DFT results

Q: What does r2SCAN give for Ti$_{3}$In (P2$_{1}$/m)?
A: The formation energy is -0.20 eV per atom.

Q: What does r2SCAN give for ScZrAu4 (P4/mmm)?
A: The formation energy is -0.77 eV per atom.

Q: What does r²SCAN+rVV10 give for CsBaNbO$_{4}$ (P2$_{1}$/m)?
A: The formation energy is -2.83 eV per atom.

Task: estimate the r2SCAN result for Pd4Pt5Zn (P4/mmm).
Answer: formation energy -0.15 eV per atom

Q: What does r2SCAN give for NaRuO(AsO4) (C2/c)?
A: The formation energy is -1.47 eV per atom.

Q: What does r2SCAN give for MgPd4Pt2 (C2/m)?
A: The formation energy is -0.31 eV per atom.

Task: estimate the r²SCAN+U result for Sr$_{4}$LaMn$_{5}$O$_{13}$ (P2/m).
Answer: formation energy -2.68 eV per atom

Task: estimate the r2SCAN result for Ag$_{4}$HgF$_{12}$ (Immm).
Answer: formation energy -1.28 eV per atom

Task: estimate the r2SCAN result for LaHfRh$_{2}$ (Cmcm).
Answer: formation energy -0.83 eV per atom

Task: estimate the r²SCAN+U+rVV10 result for C$_{14}$H$_{26}$CoO$_{20}$S$_{2}$ (P$\bar{1}$).
Answer: formation energy -0.82 eV per atom

Q: What does r2SCAN give for NaCu2PSe4 (I-42m)?
A: The formation energy is -0.42 eV per atom.

Task: estimate the r²SCAN+rVV10 result for ScGe$_{3}$Te$_{6}$ (P2$_{1}$/m).
Answer: formation energy -0.32 eV per atom

Q: What does r²SCAN+rVV10 give for Ca6PtSb2 (P-62m)?
A: The formation energy is -0.93 eV per atom.

Task: estimate the r2SCAN result for HfZn$_{2}$Al$_{5}$ (C2/m).
Answer: formation energy -0.15 eV per atom

Q: What does r2SCAN give for Gd$_{3}$OSF$_{5}$ (Pm)?
A: The formation energy is -4.00 eV per atom.

Task: estimate the r2SCAN result for SmHoO2Se (P21/m).
Answer: formation energy -3.41 eV per atom

Task: estimate the r2SCAN result for Sr2MnInS5 (Cmc21).
Answer: formation energy -1.50 eV per atom

Q: What does r2SCAN give for NaPbTi$_{2}$O$_{6}$ (C2/c)?
A: The formation energy is -2.48 eV per atom.

Task: estimate the r²SCAN+rVV10 result for C$_{16}$H$_{20}$N$_{10}$O$_{4}$S$_{2}$Zn (P$\bar{1}$).
Answer: formation energy -0.22 eV per atom

Q: What does r²SCAN+rVV10 give for Cs3HgCl5 (I4/mcm)?
A: The formation energy is -1.87 eV per atom.

Q: What does r2SCAN give for Sc8CP3Se4 (R-3m)?
A: The formation energy is -1.72 eV per atom.

Task: estimate the r2SCAN result for K2SrCeO4 (P2/m).
Answer: formation energy -2.73 eV per atom

Q: What does r2SCAN give for La$_{2}$Pd$_{3}$Ga$_{4}$Al (P$\bar{4}$m2)?
A: The formation energy is -0.82 eV per atom.

Task: estimate the r2SCAN result for LaMnPt$_{2}$ (R$\bar{3}$m).
Answer: formation energy -0.98 eV per atom

Q: What does r²SCAN+U+rVV10 give for RaFe$_{2}$Cl$_{8}$ (P$\bar{1}$)?
A: The formation energy is -1.52 eV per atom.

Q: What does r²SCAN+rVV10 give for Tl$_{2}$MnV$_{2}$Te$_{6}$ (C2/m)?
A: The formation energy is -0.43 eV per atom.

Task: estimate the r²SCAN+U result for Sr$_{2}$CaCu$_{6}$(BO$_{3}$)$_{6}$ (C2).
Answer: formation energy -2.18 eV per atom

Task: estimate the r2SCAN result for Pd$_{6}$SnSbTe (I4mm).
Answer: formation energy -0.43 eV per atom

Task: estimate the r2SCAN result for iron platinum (FePt) (C2/m).
Answer: formation energy -0.28 eV per atom
In experiments on FePt (P4/mmm), the formation enthalpy is -46 kJ/mol, or -0.2384 eV/atom (high-temperature direct synthesis calorimetry).

Task: estimate the r2SCAN result for Zn$_{4}$NiSe$_{5}$ (P1).
Answer: formation energy -0.71 eV per atom

Q: What does r2SCAN give for Rb2Pt(OH)6 (R-3)?
A: The formation energy is -1.20 eV per atom.

Task: estimate the r2SCAN result for NiRu$_{2}$ (Cmcm).
Answer: formation energy 0.07 eV per atom